Simulation summary

With r2SCAN+SOC, we obtain for SrCuSi2 [Cmcm] (remark: doubtful: it includes the strain energy of another functional's geometry) a ΔH_f of -0.38 eV/atom.

With DFT (PBEsol), we obtain for intermetallic Pd2In3 [P-3m1] (-2.4% biaxial strain in the (0001) plane) a reflectance R at λ = 589 nm of 59.29 %, a refractive index at a wavelength of 589 nm of 2.600, a k at 589 nm of 3.548, a refractive index at a wavelength of 193 nm of 1.240 and a k at 193 nm of 1.857.

With HSE06 hybrid DFT, we obtain for the rubidium tantalum niobium oxide Rb2TaNbO6 [Imm2] (+1.12% shear strain between [010] and [100]) a calculated band gap E_g of 3.86 eV.

Calculations on antiperovskite Ca3SnO [Pm-3m] (at 1 GPa) with r2SCAN50 yield a calculated band gap E_g of 2.39 eV.

Calculations on Sb2STe2 [R-3m] with r2SCAN+rVV10 (remark: doubtful: the gap is so narrow that the bands may be inverted) yield a m_e* of 0.08 m₀.

With PET-OMat-S+D3(BJ) (machine-learned potential), we obtain for the lithium tantalum oxide Li7TaO6 [R3] (+2.25% shear strain between [0001] and [11-20]) an energy difference ΔE with respect to the unstrained lattice of 1.190 meV/atom and a σ_shear of 1.872 GPa.

With DFT (PBEsol), we obtain for the cesium copper cobalt sulfide CsCuCoS2 [I-4m2] (+4.5% uniaxial strain along [001], other dimensions held) a magnetization M of 0.54 Bohr magnetons per atom.

With DFT (PBEsol), we obtain for intermetallic CrPt2 [Cm] (remark: doubtful) a crystal density of 17.23 g/cm3, an avg. NN distance r_NN of 2.614 Å, a cell length a of 10.01 Å, a lattice constant b of 2.767 Å, a c-axis lattice parameter of 6.383 Å and a β (conventional cell) of 105.4 °.

With OFR2, we obtain for the scandium chromium oxide ScCrO4 [I41/amd] (spins ferromagnetic) (remark: doubtful: it includes the strain energy of another functional's geometry) a ΔH_f of -2.55 eV/atom.

Calculations on the gold lead arsenide AuPbAs [P213] with r2SCAN+SOC yield an electronic DOS in a window of about ±0.4 eV centered on the Fermi energy of 0.416 states/eV per atom.

With r2SCAN+D3(BJ), we obtain for the lead hydride PbH4 [C2/c] (at 2 GPa) a cell length a of 8.456 Å, a lattice constant b of 4.132 Å, a c-axis lattice parameter of 8.069 Å, a crystal density of 5.669 g/cm3 and an avg. NN distance r_NN of 1.753 Å.

With PET-OMAD-S (machine-learned potential), we obtain for the niobium vanadium oxide NbVO5 [P4/nmm] (-1% uniaxial strain along [001]) a volume of 13.3 Å³/atom.

Calculations on alpha-silver gallium oxide [R-3m] (+1.6% uniaxial strain along [0001], other dimensions held) with WC yield a calculated min. direct gap of 1.493 eV. Experimentally, unstrained AgGaO2 (Pna21) has a band gap of 2.2 eV (powder).

Calculations on the sodium yttrium cobalt oxide NaYCo4O8 [F-43m] with TPSS yield a calculated band gap E_g of 1.11 eV.

Calculations on the lanthanum bismuth scandium oxide LaBi4ScO9 [Cm] with MACE-MPA-0 (machine-learned potential) yield a lowest ω_opt(Γ) (< 0 if imaginary) of -100.0 1/cm.

Calculations on V4C2SnPb [P-6m2] with DFT (PBEsol) (remark: doubtful: the average over energy may be far from the value at the Fermi level itself, and can even change the other way) yield an electronic DOS in a window of about ±0.2 eV centered on the Fermi energy of 0.681 states/eV per atom.

Calculations on VSn3Se5Te3 [P3m1] with HSE06 hybrid DFT (remark: doubtful: it includes the strain energy of another functional's geometry) yield a ΔH_f of -0.33 eV/atom.

Calculations on the lithium cadmium gallium sulfide LiCd2GaS4 [I-4] (+4.5% biaxial strain in the (001) plane, other dimensions held) with DFT (PBEsol) yield a hole effective mass (harmonic mean over directions) of 0.503 m₀, an energy difference ΔE with respect to the unstrained lattice of 28.98 meV/atom and a mean in-plane stress (negative in compression) of 4.388 GPa.

Calculations on C14H16Cl2N2O6 [P-1] (-1.2% biaxial strain in the (100) plane) with HSE06+D3(BJ) (remark: doubtful) yield a m_e* of 8.81 m₀.

With r2SCAN meta-GGA, we obtain for L10 VRh a B_0 of 254 GPa.

With DFT (PBEsol), we obtain for the lanthanum zirconium nitride LaZrN2 [R-3m] a ΔH_f of -1.73 eV/atom.

With MACE-MPA-0 (machine-learned potential), we obtain for the hafnium niobium vanadium nitride HfNb5VN7 [I4mm] a B_0 of 294 GPa.

With r2SCAN meta-GGA, we obtain for MgSc2SiO6 [R-3] a volume of 9.8 Å³/atom.

Calculations on Rb3AuGe4 [Pmmn] with r2SCAN meta-GGA yield a crystal density of 4.651 g/cm3, an avg. NN distance r_NN of 2.898 Å, a cell length a of 6.940 Å, a lattice constant b of 12.48 Å, a c-axis lattice parameter of 6.132 Å and an average of the 12 shortest interatomic distances from the Rb site of 3.796 Å. As measured, it has a = 6.894, b = 12.421, c = 6.107 Å (diffraction, on the paper's own axes).

Calculations on N-niobium pentoxide (-3.6% biaxial strain in the (001) plane, other dimensions held) with r2SCAN+rVV10 yield a calculated band gap E_g of 2.42 eV. As measured, Nb2O5 (phase not stated) has a band gap of 3.4 eV (n-type).

Calculations on Ti4PAsSb2 [P2/m] with vdW-DF-C09 yield a calculated band gap E_g of 0.00 eV.

Calculations on the strontium tin zirconium oxide SrSnZr2O6 [R3] with DFT-LDA yield a hole effective mass (harmonic mean over directions) of 1.329 m₀.

With DFT (PBE), we obtain for Mn21B6As2 [Fm-3m] a ΔH_f of -0.18 eV/atom.

With GLLB-SC, we obtain for an atomically thin sheet of Ge2SeTe (+3% uniaxial strain along a shortest lattice vector, other dimensions held) a m_e* of 0.12 m₀.

With DSH, we obtain for molybdenum ditelluride (MoTe2) [P-6m2] (at 2 GPa) a calculated band gap E_g of 1.06 eV. In experiments on MoTe2 (phase not stated) at ambient pressure, the band gap is 1.0 eV (approximate).

Calculations on the scandium titanium oxide Sc2Ti2O7 [Fd-3m] with SevenNet-l3i5 (machine-learned potential) yield a volume of 11.0 Å³/atom.

Calculations on Nb3MnSi2Sn2 [P-6m2] with r2SCAN meta-GGA yield a calculated band gap E_g of 0.00 eV.